{"compound": "zinc tin antimonide (ZnSnSb2)", "space_group": "I-42d", "experiment": "bulk modulus = 52.6 GPa (polycrystal, from pulse-echo speeds of sound extrapolated to zero porosity)", "method": "WC", "incompressibility [GPa]": 48}
{"compound": "CaNiCu4", "space_group": "P-6m2", "system": "Mg at the Ca position (Mg_Ca), 16.7% Mg", "method": "r²SCAN", "DOS near EF (about ±0.4 eV) [states/eV per atom]": 0.360}